{"compound": "wurtzite BP", "expt.": "BP (F-43m): volume = 11.77 Å³/atom (diffraction)", "method": "DFT (r2SCAN)", "volume [Å³/atom]": 11.6}
{"compound": "GaAlN2", "space_group": "R-3m", "method": "r2SCAN+rVV10", "theoretical band gap [eV]": 3.00}
{"compound": "KO3Br", "space_group": "R3m, No. 160", "method": "DFT (PBEsol)", "elastic constant C13 [GPa]": 13.37, "elastic constant C33 [GPa]": 23.68, "elastic constant C44 [GPa]": 16.39, "Poisson's ratio (Hill average)": 0.221, "longitudinal speed of sound in a polycrystal [km/s]": 3.498, "transverse speed of sound in a polycrystal [km/s]": 2.094}
{"compound": "delafossite CuGaO2", "method": "BLYP", "shear modulus (Hill average) [GPa]": 53.39, "Young's modulus (Hill average) [GPa]": 141.2, "elastic constant C11 [GPa]": 200.2, "elastic constant C12 [GPa]": 72.39, "elastic constant C13 [GPa]": 77.36}